PET-OMAD-S (machine-learned potential) gives NbGeO$_4$ (I$\bar{4}$m2) an atomic volume of 12.2 Å^3/atom. PBEsol gives MgTe (P63mc) an atomic volume of 33.3 Å^3/atom. PBEsol gives CuAuZn$_2$Ge$_2$ (R3m) (-2% [0001] uniaxial strain) an atomic volume of 16.9 Å^3/atom. MACE-MPA-0 (machine-learned potential) gives Ca$_2$TiTaO$_6$ (I4/m) an atomic volume of 12.2 Å^3/atom. Vashishta (force field) predicts that alpha-cristobalite SiO$_2$ (-1% [110] uniaxial strain) has an atomic volume of 13.5 Å^3/atom. When unstrained SiO2 (P41212) is measured, the volume is 14.36 Å³/atom (301 K, diffraction). PBE+U predicts that Zn$_2$Mn$_3$O$_8$ (C2/m) has an atomic volume of 10.8 Å^3/atom. PBEsol gives MgTiO3 (R-3c) (at 12 GPa) an atomic volume of 9.6 Å^3/atom. Measurements on MgTiO3 (R-3) at ambient pressure find a volume of 10.26 Å³/atom (diffraction). PET-OMAD-S (machine-learned potential) gives Hf$_3$GeO$_8$ (Pmmm) an atomic volume of 10.2 Å^3/atom. PBEsol gives Cu2AgSn (Fm-3m) (+1.5% biaxial strain in the (001) plane) an atomic volume of 15.3 Å^3/atom. PBE gives NaCrSe$_2$ (C2/m) (remark: not the ground state) an atomic volume of 21.0 Å^3/atom. When NaCrSe2 (R-3m) is measured, the volume is 20.50 Å³/atom (300 K, diffraction). r2SCAN predicts that GaH2F (P4/mmm) has an atomic volume of 11.5 Å^3/atom. PET-OMat-S (machine-learned potential) predicts that SiGe (P-6m2) (+0.8% uniaxial strain along [11-20]) has an atomic volume of 22.1 Å^3/atom. PET-OMat-S (machine-learned potential) gives ZrNbCN (P4/mmm) (under biaxial strain of +2.4% in the (001) plane) an atomic volume of 12.3 Å^3/atom. PBEsol predicts that ordered Zr$_{0.25}$Ti$_{0.75}$Se$_2$ (P$\bar{4}$m2) has an atomic volume of 22.4 Å^3/atom. PBE+SOC predicts that NaAuCl$_2$ (P3m1) has an atomic volume of 28.1 Å^3/atom. r2SCAN gives L12 SiNi$_3$ an atomic volume of 10.4 Å^3/atom. PET-OMat-S+D3(BJ) (machine-learned potential) predicts that corundum-type In$_2$O$_3$ (R$\bar{3}$c) has an atomic volume of 13.0 Å^3/atom. Experiment gives it a volume of 12.61 Å³/atom (diffraction). PBEsol gives SrSc$_2$PbO$_6$ (P4/mmm) an atomic volume of 13.7 Å^3/atom. PBE gives PtPdCo2Si4 (Pm) an atomic volume of 13.5 Å^3/atom. PBE gives TiSiC$_2$ (P6$_3$mc) (+3% [0001] uniaxial strain) an atomic volume of 12.0 Å^3/atom. rigid-ion Morse (force field) predicts that TiSiO$_4$ (P2) (-0.8% [010] uniaxial strain) has an atomic volume of 15.4 Å^3/atom. r2SCAN predicts that GeBi2Se2Te2 (I-4m2) has an atomic volume of 30.1 Å^3/atom. PBEsol predicts that Ga2ScAlO6 (P1) (+0.5% biaxial strain in the (100) plane) has an atomic volume of 10.8 Å^3/atom. Stillinger-Weber (force field) predicts that ordered Hg$_{0.8}$Zn$_{0.2}$Te (R3m) has an atomic volume of 32.5 Å^3/atom. PBE gives CsCl-type HfCo (remark: not the ground state) an atomic volume of 15.9 Å^3/atom. In experiments on it, the volume is 15.84 Å³/atom (diffraction). PBEsol predicts that ordered Zr$_{0.5}$Hf$_{0.5}$Si (P2$_1$/m) has an atomic volume of 17.0 Å^3/atom. SevenNet-0 (machine-learned potential) predicts that Ta$_4$CN (P31m) (under biaxial strain of -0.5% in the (0001) plane) has an atomic volume of 13.8 Å^3/atom. r2SCAN gives InGa2AlSb4 (Pmm2) (-0.8% biaxial strain in the (001) plane) an atomic volume of 30.2 Å^3/atom. PBE gives CdHgAsCl (P3m1) (P = 1 GPa) an atomic volume of 30.7 Å^3/atom. Stillinger-Weber (force field) predicts that Cd4ZnTe5 (Imm2) (-4.5% biaxial strain in the (001) plane) has an atomic volume of 31.3 Å^3/atom. PET-MAD-S 1.6 (machine-learned potential) gives Pb2ZrTiO6 (R3m) (-3% uniaxial strain along [0001]) an atomic volume of 13.3 Å^3/atom. PBE+D4 predicts that MgCdZn$_3$S$_5$ (R3m) has an atomic volume of 21.1 Å^3/atom.